DFT results

| formula | symmetry | system | functional | remark | result | lab value |
|---|---|---|---|---|---|---|
| TiPdGe | P6̄2m | +2.4% uniaxial strain along [0001], other dimensions held | DFT-r2SCAN | - | electronic DOS in a window of about ±0.2 eV centered on the Fermi energy 0.536 states/eV per atom; strain energy Es 5.918 meV/atom; uniaxial stress (tension positive) 4.727 GPa | - |
| Mn₂Zr₂CSn₂ | I4/mmm | on the lattice of Mn2Zr2CGe2 | HSEsol | - | calculated energy gap 0.00 eV | - |
| BaMg2Cu3 | P4/mmm | - | DFT-PBEsol | - | electronic DOS in a window of about ±0.2 eV centered on the Fermi energy 0.485 states/eV per atom; Hill-averaged shear modulus GH 24.97 GPa; Young's modulus E in the Hill approximation 64.48 GPa; elastic constant C11 65.24 GPa; elastic constant C12 39.46 GPa; elastic constant C13 38.87 GPa | - |
| MnP-type palladium monogermanide | - | -1.2% biaxial strain in the (001) plane | SevenNet-0 (machine-learned potential) | - | atomic volume 16.5 Å³/atom | unstrained PdGe (Pnma): volume 15.75 Å³/atom (diffraction) |
| Ca₂MgAuN | P4/mmm | - | DFT-PBEsol | - | electronic DOS in a window of about ±0.2 eV centered on the Fermi energy 0.531 states/eV per atom; Hill-averaged shear modulus GH 36.76 GPa; Young's modulus E in the Hill approximation 93.15 GPa; elastic constant C11 126.2 GPa; elastic constant C12 26.55 GPa; elastic constant C13 41.40 GPa | - |
| MgLi₃ | Pm3̄m | - | DFT-PBEsol | without LO-TO splitting | highest phonon wavenumber at q = 0 (without LO–TO splitting) 345 cm⁻¹ | - |
| C₈H₄N₂O₂ | P2₁/c | - | DFT (LDA) | - | calculated energy gap 3.16 eV | - |
| FePt₃Cd₂ | P4/mmm | on the lattice of FePt3Zn2 | SOGGA | - | electronic DOS in a window of about ±0.2 eV centered on the Fermi energy 0.599 states/eV per atom; spin polarization around the Fermi energy -53.12 %; largest local magnetic moment (spin contribution) 2.920 μ_B | - |
| MoCo₄Pt | F4̄3m | - | MACE-MPA-0 (machine-learned potential) | - | bulk modulus B0 219 GPa | - |
| Ca5Pt2Sn | I4/mcm | on the lattice of Sr5Pt2Sn | DFT-r2SCAN | - | ⟨dNN⟩ 3.086 angstrom; Ca-site bond distance averaged over the first neighbor shell 3.346 angstrom | - |
| ordered Cs₀.₅Rb₀.₅VN₂ | F4̄3m | -1.2% biaxial strain in the (001) plane | DFT-r2SCAN | - | atomic volume 17.6 Å³/atom | - |
| Pb₄ZnSeTe₄ | R3m | - | SevenNet-l3i5 (machine-learned potential) | - | atomic volume 41.2 Å³/atom | - |
| ordered In₀.₂₅Al₀.₇₅P₀.₂₅As₀.₇₅ | Pmm2 | -2.4% uniaxial strain along [001] | MACE-MPA-0+D3(BJ) (machine-learned potential) | - | atomic volume 23.2 Å³/atom | - |
| MgBe₄SSe₄ | R3m | +1% biaxial strain in the (10-10) plane | DFT-PBEsol | - | electron effective mass m* 0.38 m0 | - |
| Fe2Mn | C2/m | +3% uniaxial strain along [010], other dimensions held | DFT-r2SCAN | - | magnetic moment 0.00 μB/atom | - |
| ordered CeSeBr₀.₅Cl₀.₅ | P4̄m2 | +2% uniaxial strain along [001], other dimensions held | DFT-PBEsol | doubtful: the average over energy may be far from the value at the Fermi level itself, and can even change the other way | electronic DOS in a window of about ±0.2 eV centered on the Fermi energy 2.836 states/eV per atom | - |
| MnRhNiAl | Pmmm | - | PET-OMat-S (machine-learned potential) | - | atomic volume 13.1 Å³/atom | - |
| RuAgF₆ | P3̄1c | - | DFT-HSE06 | - | atomic volume 17.5 Å³/atom | - |
| GaSiO₃ | P3̄1m | - | GW (G0W0@HSE06) | - | calculated energy gap 6.86 eV | - |
| CuInSn | R-3m | - | PET-OMat-S (machine-learned potential) | - | minimum optical phonon frequency ω_min at the Γ point (imaginary modes negative) 26.66 cm⁻¹ | - |
| HgZn4S2Te3 | Cm | - | Stillinger-Weber (force field) | without LO-TO splitting | highest phonon wavenumber at q = 0 (without LO–TO splitting) 424 cm⁻¹ | - |
| Ti4Mo3 | Cm | at 15 GPa | DFT-HSE06 | - | electronic DOS in a window of about ±0.2 eV centered on the Fermi energy 0.721 states/eV per atom | - |
| strontium iron tungstate | Fm3̄m | spins ferromagnetic | LDA+U | - | magnetic moment 0.40 μB/atom | - |
| K₂CdGeSe₄ | I4̄ | - | DFT-PBEsol | - | absorption edge at α = 10 μm⁻¹ 2.323 eV; power reflection coefficient at 589 nm 25.57 %; RI at 589 nm 3.042; k (589 nm) 0.100; RI at 193 nm 1.781; k (193 nm) 1.800 | - |